crystal  symmetry  system  functional  remark  result  measured
tetragonal Ba2HfO4  I4/mmm  -3% uniaxial strain along [001], other dimensions held  PET-OMat-S (machine-learned potential)  without LO-TO splitting  top optical phonon 577 cm-1  -
TiGe2  Immm  -  PW91  -  density of states within about 0.2 eV of the Fermi level 0.577 states/eV per atom; mean Fermi velocity 5.416 10⁵ m/s  -
trigonal GeMoO6Sr  P312  -2.25% biaxial strain in the (11-20) plane, other dimensions held  HSE06@PBE  -  calculated band gap 3.75 eV  -
monoclinic Nb3O8Ti  P2/m  +0.75% uniaxial strain along [001]  PBEsol  -  volume 11.3 Å³/atom  -
pyrochlore Lu2O7Ti2  -  -  r2SCAN  -  density 7.410 g/cm³; mean distance to the nearest neighbour 2.008 Å; lattice constant a 9.999 Å; mean distance from the Ti site to its 6 nearest neighbours 1.949 Å  density 7290 kg/m³, a = 10.011 Å
monoclinic B2InN2Sb  Cm  -  SCAN  doubtful: it includes the strain energy of another functional's geometry  energy of formation 0.08 eV/atom  -
tetragonal ordered In0.5Ga0.5S  P4/mmm  -  PET-OMAD-S (machine-learned potential)  -  energy of formation -0.43 eV/atom  -
rutile-type O2Ta  -  +1% biaxial strain in the (001) plane  PET-MAD-S 1.6 (machine-learned potential)  -  volume 11.8 Å³/atom  unstrained O2Ta (I41/a): volume 11.31 Å³/atom (diffraction)
monoclinic GeO6Si2  C2  -2.4% uniaxial strain along [001], other dimensions held  PBE  -  mean electron mass 0.54 m_e  -
orthorhombic Cl4Ge3P4Zn3  Imm2  -  SevenNet-0 (machine-learned potential)  doubtful: it relaxed to a cell whose proportions differ from the given one's by over 8%  lowest optical phonon at the zone centre (negative if imaginary) -28.37 cm⁻¹  -
cubic Ga2O3  Ia-3  at 20 GPa  PBE0@PBE  -  calculated smallest direct gap 5.523 eV  Ga2O3 (β, C2/m) at ambient pressure: smallest direct gap 4.9 eV (ARPES)
stannite CdCu2S4Sn  -  -2.4% biaxial strain in the (001) plane  PBEsol  -  energy relative to the unstrained cell 6.034 meV/atom; mean in-plane stress, positive in tension -1.891 GPa  -
InGaN2  I-42d  -  LAK  -  calculated band gap 1.12 eV  In0.5Ga0.5N (alloy, wurtzite, P63mc): band gap 1.75 eV (film, 295 K, optical absorption)
Hg5STe4  R3m  -  PBE  -  volume 35.1 Å³/atom  -
S3Sb2  -  2D form  PBEsol  -  calculated band gap 0.63 eV  -
B2 CuZr  -  +0.5% uniaxial strain along [110]  PET-OMat-S (machine-learned potential)  -  energy relative to the unstrained cell 0.093 meV/atom; uniaxial stress, positive in tension 0.331 GPa  -